Simulation summary

## antifluorite Mg2Sn (space group Fm-3m), at 8 GPa
WC results
V/N: 22.6 Å3/atom
observed: Mg2Sn (Fm-3m) at ambient pressure: volume = 25.73 Å³/atom (diffraction)

## HfTi<sub>2</sub>TaSi<sub>8</sub> (space group Pm, monoclinic)
WC results
density of states within about 0.4 eV of the Fermi energy: 0.382 states/eV per atom

## Cd<sub>2</sub>Zn<sub>3</sub>SeTe<sub>4</sub> (space group R3m, rhombohedral), at a pressure of 1 GPa
PET-MAD-S 1.6+D3(BJ) (machine-learned potential) results
V/N: 28.7 Å3/atom

## GeSi4C5 (space group I-4m2)
r2SCAN+D3(BJ) results
remark: doubtful
electron effective mass: 0.29 m_e